## AlB2-type BaGa<sub>2</sub> (P6/mmm)
DFT-PBEsol results
crystal density: 5.471 g/cm³
average nearest-neighbor distance: 2.877 angstrom
unit-cell parameter a: 4.377 angstrom
unit cell dimension c: 5.064 angstrom
average Ba-site bond length (12 nearest neighbors): 3.577 angstrom
measured: a = 4.432, c = 5.064 Å (AlB2 type)

## KNbF<sub>6</sub> (P4<sub>2</sub>/mcm)
DFT-PBEsol results
crystal density: 3.026 g/cm³
average nearest-neighbor distance: 1.993 angstrom
unit-cell parameter a: 5.261 angstrom
unit cell dimension c: 9.754 angstrom
average Nb-site bond length (6 nearest neighbors): 1.905 angstrom

## ordered GaTe<sub>0.5</sub>S<sub>0.5</sub> (Ima2)
DFT-PBEsol results
crystal density: 5.305 g/cm³
average nearest-neighbor distance: 2.585 angstrom
unit-cell parameter a: 6.202 angstrom
unit-cell edge length b: 7.740 angstrom
unit cell dimension c: 7.801 angstrom
avg. 1NN shell distance (Ga site): 3.079 angstrom

## ordered RuGe<sub>0.25</sub>Si<sub>0.75</sub> (R3)
DFT-PBE results
crystal density: 8.534 g/cm³
average nearest-neighbor distance: 2.417 angstrom
unit-cell parameter a: 6.731 angstrom
unit cell dimension c: 8.348 angstrom
average Ru-site bond length (13 nearest neighbors): 2.735 angstrom

## SnWO<sub>5</sub> (Pm)
DFT-PBE results
crystal density: 6.485 g/cm³
average nearest-neighbor distance: 1.900 angstrom
unit-cell parameter a: 3.824 angstrom
unit-cell edge length b: 3.793 angstrom
unit cell dimension c: 6.827 angstrom
conventional-cell β: 98.51 deg

## SrAl<sub>2</sub>PbO<sub>6</sub> (P4/mmm)
DFT-r2SCAN results
crystal density: 6.881 g/cm³
average nearest-neighbor distance: 2.034 angstrom
unit-cell parameter a: 3.788 angstrom
unit cell dimension c: 7.479 angstrom
average Pb-site bond length (12 nearest neighbors): 2.632 angstrom

## InCuO (Pma2), at 4 GPa
DFT-PBE results
crystal density: 6.784 g/cm³
average nearest-neighbor distance: 2.034 angstrom
minimum distance from O to its nearest neighbors: 1.833 angstrom
longest O–neighbour distance in the first coordination sphere: 1.858 angstrom
volumetric strain: -12.52 %

## BaAuAs (P6<sub>3</sub>/mmc)
DFT-PBEsol results
crystal density: 8.439 g/cm³
average nearest-neighbor distance: 2.899 angstrom
unit-cell parameter a: 4.536 angstrom
unit cell dimension c: 9.038 angstrom
average Au-site bond length (3 nearest neighbors): 2.619 angstrom
measured: a = 4.535, c = 9.027 Å (diffraction)

## MnFe<sub>2</sub>Pd<sub>3</sub>Ni<sub>6</sub> (Pmm2)
DFT-PBEsol results
crystal density: 9.748 g/cm³
average nearest-neighbor distance: 2.543 angstrom
unit-cell parameter a: 3.612 angstrom
unit-cell edge length b: 3.624 angstrom
unit cell dimension c: 10.91 angstrom
average Pd-site bond length (12 nearest neighbors): 2.562 angstrom

## ordered W<sub>0.75</sub>Mo<sub>0.25</sub> (Pm-3n)
DFT-PBEsol results
crystal density: 16.98 g/cm³
average nearest-neighbor distance: 2.585 angstrom
unit-cell parameter a: 5.021 angstrom
average Mo-site bond length (12 nearest neighbors): 2.807 angstrom

## RuNbN<sub>2</sub> (P3m1)
DFT-PBE results
crystal density: 7.312 g/cm³
average nearest-neighbor distance: 1.987 angstrom
unit-cell parameter a: 3.278 angstrom
unit cell dimension c: 5.418 angstrom
average Ru-site bond length (4 nearest neighbors): 1.977 angstrom

## NaNbN<sub>2</sub> (R-3m)
DFT-PBEsol results
crystal density: 5.077 g/cm³
average nearest-neighbor distance: 2.197 angstrom
unit-cell parameter a: 3.107 angstrom
unit cell dimension c: 16.89 angstrom
average Nb-site bond length (6 nearest neighbors): 2.099 angstrom
measured: a = 3.144, c = 16.942 Å (single crystal, single-crystal diffraction)